Computed values

Task: estimate the DFT-PBEsol result for Al_Pb[0] (site 2 of 2) in rhombohedral NaAlPb₂O₆ (R3, No. 146) (40 atoms/cell).
Answer: calculated widest gap near the Fermi level 0.403 eV and calculated gap between filled and empty levels 0.000 eV

Task: estimate the r²SCAN+D3(BJ) result for Cu substituting for Mn in Ag2MnI4 (P-42m) (1 in 4) (remark: doubtful: the moment doesn't fit the electron count, so bands are partly filled on this k-mesh).
Answer: calculated widest gap near the Fermi level 2.333 eV and calculated gap between filled and empty levels 0.000 eV

Q: What does DFT-PBEsol give for monoclinic ordered AlP₀.₂₅As₀.₇₅ (Pm, No. 6)?
A: The calculated widest gap near the Fermi level is 1.554 eV and the calculated gap between filled and empty levels is 1.554 eV.

Q: What does DFT-HSE06 give for Mg8SiSn3 (Pm-3m)?
A: The calculated widest gap near the Fermi level is 0.332 eV and the calculated gap between filled and empty levels is 0.332 eV.

Q: What does LAK give for Se substituting for O (site 1 of 4) in SrGa4O7 (C2/c) (1 in 14)?
A: The calculated widest gap near the Fermi level is 1.779 eV and the calculated gap between filled and empty levels is 1.779 eV.

Task: estimate the DFT-r2SCAN result for a neutral Se vacancy in ZnIn2Se4 (P-42m) (28-atom cell).
Answer: calculated widest gap near the Fermi level 1.615 eV and calculated gap between filled and empty levels 1.615 eV
As measured, undoped ZnIn2Se4 (I-4) has a band gap of 1.82 eV.

Q: What does r²SCAN-L give for Ta_Pt in 1T-PtS₂ (P-3m1, No. 164) (site fraction 1/9)?
A: The calculated widest gap near the Fermi level is 0.745 eV and the calculated gap between filled and empty levels is 0.000 eV.
Experimentally, undoped PtS2 (P-3m1) has a band gap of 0.95 eV (layer-type structure).

Task: estimate the RS-DDH result for orthorhombic Pb₆Se₅Te (Pmmm, No. 47).
Answer: calculated widest gap near the Fermi level 0.464 eV and calculated gap between filled and empty levels 0.464 eV

Task: estimate the DFT-r2SCAN result for v_O[0] (site 3 of 3) in orthorhombic ordered Sr₀.₅Ca₀.₅Al₂O₄ (Imm2, No. 44) (42 atoms/cell).
Answer: calculated widest gap near the Fermi level 3.447 eV and calculated gap between filled and empty levels 3.447 eV

Task: estimate the DFT-HSE06 result for Ga_C in cubic CuBC₄N₄ (P-43m, No. 215) (site fraction 1/16) (remark: doubtful).
Answer: calculated widest gap near the Fermi level 2.381 eV

Q: What does DFT-HSE06 give for trigonal GaAl₂PSb₂ (P3m1, No. 156)?
A: The calculated widest gap near the Fermi level is 0.864 eV and the calculated gap between filled and empty levels is 0.864 eV.

Q: What does DFT-HSE06 give for Sr2GeO4 (Fddd)?
A: The calculated widest gap near the Fermi level is 5.238 eV and the calculated gap between filled and empty levels is 5.238 eV.

Q: What does DFT-HSE06 give for rhombohedral ordered TiPtGe₀.₂₅Si₀.₇₅ (R3m, No. 160)?
A: The calculated widest gap near the Fermi level is 1.672 eV and the calculated gap between filled and empty levels is 1.672 eV.

Task: estimate the DFT-PBEsol result for a neutral N vacancy in MgScNO (P4/mmm) (32-atom cell) (remark: doubtful).
Answer: calculated widest gap near the Fermi level 0.554 eV

Task: estimate the DD-RSH-CAM result for Sb_Se (site 2 of 2) in monoclinic ordered CuAlS₀.₅Se₁.₅ (C2, No. 5) (site fraction 1/18).
Answer: calculated widest gap near the Fermi level 1.360 eV, net spin moment of the cell 1 μB and largest spin moment on one atom 0.387 μB

Task: estimate the r²SCAN+D3(BJ) result for cubic Cs₂TlRhCl₆ (Fm-3m, No. 225).
Answer: calculated widest gap near the Fermi level 1.875 eV and calculated gap between filled and empty levels 1.875 eV

Task: estimate the DFT-HSE06 result for cubic LiTaCoAl (F-43m, No. 216).
Answer: calculated widest gap near the Fermi level 1.431 eV and calculated gap between filled and empty levels 1.431 eV

Task: estimate the r²SCANh result for Si_C in monoclinic Rb₂CN₂ (C2/m, No. 12) (site fraction 1/7).
Answer: calculated widest gap near the Fermi level 2.813 eV and calculated gap between filled and empty levels 2.813 eV

Task: estimate the DFT-HSE06 result for 3R-ScCuO₂.
Answer: calculated widest gap near the Fermi level 3.640 eV and calculated gap between filled and empty levels 3.640 eV
In the lab, it shows an optical gap of 3.88 eV (3-layer polytype, powder, UV-vis absorption spectra).

Q: What does DFT (LDA) give for v_Mo[0] in rhombohedral CrMoF₆ (R-3, No. 148) (32 atoms/cell)?
A: The calculated widest gap near the Fermi level is 0.363 eV and the calculated gap between filled and empty levels is 0.000 eV.

Q: What does DFT-HSE06 give for Lu_Ag in tetragonal AgInSe₂ (site fraction 1/8)?
A: The calculated widest gap near the Fermi level is 0.826 eV and the calculated gap between filled and empty levels is 0.000 eV.
Measurements on undoped AgInSe2 (chalcopyrite, I-42d) find a band gap of 1.2 eV (298 K).

Q: What does r²SCANh give for Cd_Zn in monoclinic Zn₂Si₃O₈ (C2/m, No. 12) (site fraction 1/6)?
A: The calculated widest gap near the Fermi level is 4.709 eV and the calculated gap between filled and empty levels is 4.709 eV.

Task: estimate the DD-r²SCANH result for monoclinic PbCd₃S₄ (Cm, No. 8).
Answer: calculated widest gap near the Fermi level 2.588 eV and calculated gap between filled and empty levels 2.588 eV

Task: estimate the DFT-HSE06 result for a substitutional vanadium impurity at the Zn site in ZnTe (site fraction 1/16) (remark: doubtful).
Answer: calculated widest gap near the Fermi level 1.221 eV
When undoped ZnTe (cubic, F-43m) is measured, the band gap is 2.26 eV (300 K).

Q: What does DFT-HSE06 give for v_O[0] in rhombohedral SrB₂MnO₆ (R-3, No. 148) (40 atoms/cell)?
A: The calculated widest gap near the Fermi level is 2.844 eV, the calculated gap between filled and empty levels is 2.844 eV, the net spin moment of the cell is 14 μB and the largest spin moment on one atom is 3.483 μB.

Task: estimate the DFT-r2SCAN result for Sb_S (site 2 of 3) in trigonal ordered CdS₀.₅Te₀.₅ (P3m1, No. 156) (site fraction 1/9).
Answer: calculated widest gap near the Fermi level 0.759 eV and calculated gap between filled and empty levels 0.000 eV

Task: estimate the DFT-HSE06 result for Te_Sb (site 3 of 3) in orthorhombic Ga₆AlAsSb₆ (Imm2, No. 44) (site fraction 1/12).
Answer: calculated widest gap near the Fermi level 0.563 eV and calculated gap between filled and empty levels 0.000 eV

Task: estimate the DFT (LDA) result for α-MoO₃ (Pnma, No. 62).
Answer: calculated widest gap near the Fermi level 1.790 eV and calculated gap between filled and empty levels 1.790 eV
In experiments on it, the band gap is 3.2 eV (orthorhombic alpha-MoO3).

Q: What does DFT-PBEsol give for Al8As3Sb5 (Pm)?
A: The calculated widest gap near the Fermi level is 0.725 eV and the calculated gap between filled and empty levels is 0.725 eV.

Task: estimate the M08-SO result for Te_S (next to 6 Mg) in hexagonal MgPbSSe (P-6m2, No. 187) (site fraction 1/8).
Answer: calculated widest gap near the Fermi level 2.938 eV and calculated gap between filled and empty levels 2.938 eV

Task: estimate the HISS result for a neutral Na-on-K antisite in KNa2Ag3P2 (R-3m) (32-atom cell).
Answer: calculated widest gap near the Fermi level 1.053 eV and calculated gap between filled and empty levels 1.053 eV

Q: What does DFT-HSE06 give for monoclinic CuSn₂GaO₄ (C2/m, No. 12)?
A: The calculated widest gap near the Fermi level is 1.584 eV and the calculated gap between filled and empty levels is 1.584 eV.